PdSe2O5 (C2/c): theory against experiment

Volume: calculated: rev-vdW-DF2 14.47 Å³/atom; rVV10 14.8 Å³/atom; LDA 12.94 Å³/atom; HSE06+D3 14.32 Å³/atom; r²SCAN+rVV10 14.34 Å³/atom | measured: 14.49 Å³/atom (193 K, diffraction)